Computed values

r²SCAN predicts that AlCuIr2 (No. 225) has a lowest optical phonon frequency at Γ (imaginary shown as negative) of 138.7 cm-1.
PET-MAD-S 1.6 (machine-learned potential) predicts that Ba4Hg2BiAsSb2 (Pm) has a lowest optical phonon frequency at Γ (imaginary shown as negative) of 37.96 cm-1.
PBEsol predicts that CaHfIr (P4/nmm) has a lowest optical phonon frequency at Γ (imaginary shown as negative) of 83.89 cm-1.
Measurements on GaPO4 (P3121) find an electronic permittivity of 2.57 (optical). Measurements on GaPO4 (cristobalite type) find a refractive index of 1.56 (at 589 nm). PBEsol predicts that CrVO4-type gallium(III) phosphate (No. 63) has a lowest optical phonon frequency at Γ (imaginary shown as negative) of 110.3 cm-1, an average ε∞ of 3.340 and a n∞ (orientational average) of 1.827.
PET-MAD-S 1.6 (machine-learned potential) gives ScY2CdC (No. 123) a lowest optical phonon frequency at Γ (imaginary shown as negative) of 94.07 cm-1.
HSE06 gives Sn2PbFe3 (No. 191) (remark: not the ground state; doubtful) a lowest optical phonon frequency at Γ (imaginary shown as negative) of 49.84 cm-1.
PBEsol predicts that Sn2Ag2CaBa (No. 44) (-2.25% biaxial strain parallel to (100)) has a lowest optical phonon frequency at Γ (imaginary shown as negative) of 57.96 cm-1.
PBEsol+D3(BJ)-ATM predicts that InScS2 (No. 194) (-3% biaxial strain parallel to (0001)) has a lowest optical phonon frequency at Γ (imaginary shown as negative) of 40.40 cm-1.
HSE06 predicts that InPdRuCa (No. 216) has a lowest optical phonon frequency at Γ (imaginary shown as negative) of 127.5 cm-1.
N12 gives AlIn2BAs4 (No. 38) a lowest optical phonon frequency at Γ (imaginary shown as negative) of 46.27 cm-1.
r²SCAN predicts that Cs4H3F (No. 139) has a lowest optical phonon frequency at Γ (imaginary shown as negative) of 33.88 cm-1.
PBEsol+D3(BJ) predicts that wurtzite ZnTe (P63mc) (+3% biaxial strain in the (11-20) plane) has a lowest optical phonon frequency at Γ (imaginary shown as negative) of 39.03 cm-1.